{"formula": "Ba2LaAu", "sg": "Pmmn, orthorhombic", "xc": "r²SCAN", "volume [Å³ per atom]": 45.0}
{"formula": "Sc2In2BN5", "sg": "R3m", "xc": "PET-OMAD-S (machine-learned potential)", "volume [Å³ per atom]": 10.6}
{"formula": "Mg6OsS6O2", "sg": "I4/mmm, tetragonal", "xc": "TM", "volume [Å³ per atom]": 16.5}
{"formula": "CdHg3S4", "sg": "Amm2", "xc": "PET-OMAD-S (machine-learned potential)", "volume [Å³ per atom]": 25.2}
{"formula": "GaAl4N5", "sg": "I4/m", "case": "-1.5% uniaxial strain along [100]", "xc": "r²SCAN", "volume [Å³ per atom]": 8.4}
{"formula": "Ge2As2Te5", "sg": "P-3m1, trigonal", "xc": "rev-vdW-DF2", "volume [Å³ per atom]": 27.6}
{"formula": "Th2FeSnN2As2", "sg": "P-4m2, tetragonal", "xc": "GGA-PBEsol", "volume [Å³ per atom]": 18.6}
{"formula": "Ce2AsCl2I", "sg": "P4mm, tetragonal", "case": "+1% uniaxial strain parallel to [001]", "xc": "PET-OMat-S (machine-learned potential)", "volume [Å³ per atom]": 26.9}
{"formula": "BaNiF6", "sg": "R-3m, rhombohedral", "case": "biaxially strained by +1.5% in the (0001) plane", "xc": "LDA", "volume [Å³ per atom]": 12.8}
{"formula": "La5Cu4Al", "sg": "P4/mmm", "xc": "r²SCAN", "volume [Å³ per atom]": 24.9}
{"formula": "RuPd4NiSi3", "sg": "Amm2, orthorhombic", "xc": "r²SCAN", "volume [Å³ per atom]": 13.5}
{"formula": "Ba2Au2Zn", "sg": "C2/m, monoclinic", "xc": "HSE", "volume [Å³ per atom]": 31.2}
{"formula": "Hf4ZnGaN2", "sg": "P-6m2", "xc": "GGA-PBEsol", "volume [Å³ per atom]": 15.1}
{"formula": "Ti12Cu3Ni", "sg": "I4/mmm", "case": "+1% uniaxial strain along [110]", "xc": "GGA-PBEsol", "volume [Å³ per atom]": 15.1}
{"formula": "RuZr5N5", "sg": "C2/m, monoclinic", "case": "-1.5% uniaxial strain parallel to [100]", "xc": "r²SCAN", "volume [Å³ per atom]": 12.8}
{"formula": "Fe3Pt2Ni", "sg": "P3m1, trigonal", "xc": "SevenNet-l3i5 (machine-learned potential)", "volume [Å³ per atom]": 13.6}
{"formula": "Nb4Ir4Ga2BiSb", "sg": "I-4, tetragonal", "xc": "r²SCAN", "volume [Å³ per atom]": 19.2}
{"formula": "Ca3Ni2O5", "sg": "Cmmm, orthorhombic", "xc": "PET-OMat-S (machine-learned potential)", "volume [Å³ per atom]": 12.2}
{"formula": "CsRbNaYCl6", "sg": "F-43m, cubic", "case": "biaxially strained by -2.4% in the (001) plane", "xc": "LDA", "volume [Å³ per atom]": 26.3}
{"formula": "MnGe2O5", "sg": "P-1, triclinic", "xc": "MACE-MPA-0 (machine-learned potential)", "remark": "not the ground state", "volume [Å³ per atom]": 11.2}
{"formula": "wolframite-type MgWO4", "sg": "P2/c", "xc": "SCAN", "volume [Å³ per atom]": 10.9, "lab value": "volume 10.98 Å³/atom (diffraction)"}
{"formula": "SrAl2O4", "sg": "P2_1/m, monoclinic", "xc": "GGA-PBEsol", "volume [Å³ per atom]": 11.1, "lab value": "SrAl2O4 (P21): volume 13.71 Å³/atom (diffraction)"}
{"formula": "Li4FeN2", "sg": "Immm, orthorhombic", "xc": "GGA-PBEsol", "remark": "doubtful: this method may have relaxed the cell to another structure than the given one", "volume [Å³ per atom]": 11.8}
{"formula": "Nb5AlC2", "sg": "P-6m2, hexagonal", "xc": "vdW-DF2", "volume [Å³ per atom]": 15.8}